Calculated properties

When a slab cut parallel to the (111) plane of La3 Mg1 (about 12 Å thick, with Ag for the outermost La) is calculated with GGA-PBEsol, the theoretical band gap is 0.00 eV. We ran GGA-PBEsol on the (11-20) surface of AlB2 [P6/mmm] (10.5 Å film) and found that its theoretical band gap is 0.00 eV. We ran PBE+SOC on Bi1 Br1 Cl5 Cs2 In1 [I4mm, no. 107] and found that its theoretical band gap is 0.54 eV. We ran HSE06@PBE on Ge1 O8 Si1 Sn1 Zr1 [I-4, no. 82] and found that its theoretical band gap is 4.53 eV. We ran GGA-PBEsol on the zinc-blende SnC(110) surface (7.2 Å film, hydrogen-capped) and found that its theoretical band gap is 2.15 eV. When Al1 Ga1 O3 [R-3, no. 148] is calculated with GGA-PBE, the theoretical band gap is 3.54 eV. Experiment gives Al1 Ga1 O3 (alloy, R-3c) a band gap of 6.45 eV (film, XPS energy-loss onset). When the B2 N1 P1(11-20) surface [R3m, no. 160] (10.2 Å film) is calculated with HSE (remark: doubtful: the step to a band edge, which was taken from another method's bands, may not hold here), the theoretical band gap is 0.79 eV. When Bi1 Na1 S2 [Fdd2, no. 43] is calculated with GGA-PBEsol, the theoretical band gap is 0.83 eV. Experiment gives Bi1 Na1 S2 (alloy, Fm-3m) a band gap of 1.4 eV (nanostructure, optical absorption). We ran GGA-PBE on a sheet of HfSn2Se6 [C2/m] (2 layers) and found that its theoretical band gap is 0.32 eV. We ran RPBE on Cu1 Na2 O2 [Immm, no. 71] and found that its theoretical band gap is 0.00 eV. When the Ca2 Ga1 Sb1(010) surface [Amm2, no. 38] (6.9 Å film) is calculated with PBE+D4, the theoretical band gap is 0.00 eV. When the Al1 In1 O3(10-10) surface [P63/mmc, no. 194] (5.6 Å film) is calculated with r2SCAN+rVV10, the theoretical band gap is 2.13 eV.